- monoclinic Fe2Pb3O8 (space group No. 5): PBE+U largest atomic spin magnetic moment 4.120 μB
- CsNaMnF6 (space group F-43m): PBEsol+U largest atomic spin magnetic moment 2.520 μB
- tetragonal Bi2FeAlO6 (space group No. 123), under an applied pressure of 6 GPa: DFT-PBE (remark: doubtful) largest atomic spin magnetic moment 2.243 μB
- orthorhombic MnFeF4 (space group No. 65): DFT-r2SCAN largest atomic spin magnetic moment 4.182 μB
- WV2MoO10, sheet, -0.5% biaxial strain in its plane: rev-vdW-DF2 largest atomic spin magnetic moment 0.901 μB
- Ni2B2O5 (space group P-1): DFT-r2SCAN largest atomic spin magnetic moment 1.710 μB
- triclinic Ba2LaRuO6 (space group No. 2), +2% axial strain along [100] at fixed cross-section: HSE06@PBE largest atomic spin magnetic moment 1.995 μB [experimental value: unstrained Ba2LaRuO6 (P-1): ordered moment = 1.96 μB (powder, for Ru, neutron diffraction)]
- yavapaiite-type BaMoP2O8: DFT-PBE largest atomic spin magnetic moment 1.612 μB [experimental value: ordered moment = 1.42 μB (monoclinic yavapaiite-type, for Mo, 1.5 K, neutron powder diffraction)]
- cubic K2ReBr6, (111) plane strained biaxially by +2%, remaining dimensions unchanged: DFT-PBE (remark: not the ground state) largest atomic spin magnetic moment 1.943 μB, E(ε) − E(0) 1.892 meV per atom, mean in-plane stress (negative in compression) 0.421 GPa
- KNa4MnO4 (space group Pmn21): PBE+U largest atomic spin magnetic moment 3.760 μB
- trigonal MoVS2Se2 (space group No. 156), (0001) biaxial strain, ε = +1.2%: PBE+D3(BJ) largest atomic spin magnetic moment 0.742 μB, E(ε) − E(0) 3.544 meV per atom, mean in-plane stress (negative in compression) 2.617 GPa
- FeOF (space group Pmn21), -1.2% biaxial strain in the (001) plane: DFT (LDA) largest atomic spin magnetic moment 3.792 μB [experimental value: unstrained FeOF (P42/mnm): ordered moment = 4.8 μB (for Fe, 4.2 K)]
- rhombohedral Mg3Ni3MnO8 (space group No. 166): DFT-r2SCAN largest atomic spin magnetic moment 2.930 μB
- cubic Mn6Ni16Ge7 (space group No. 225): DFT-PBE largest atomic spin magnetic moment 3.620 μB
- rhombohedral Cr2Te3 (space group No. 148): DFT-HSE06 largest atomic spin magnetic moment 3.152 μB [experimental value: Cr2Te3 (P-31c): ordered moment = 2.1 μB (for Cr, neutron diffraction)]
- PbGeMo2Te6 (space group R3), +3% biaxial strain in the (0001) plane: DFT-HSE06 largest atomic spin magnetic moment 2.358 μB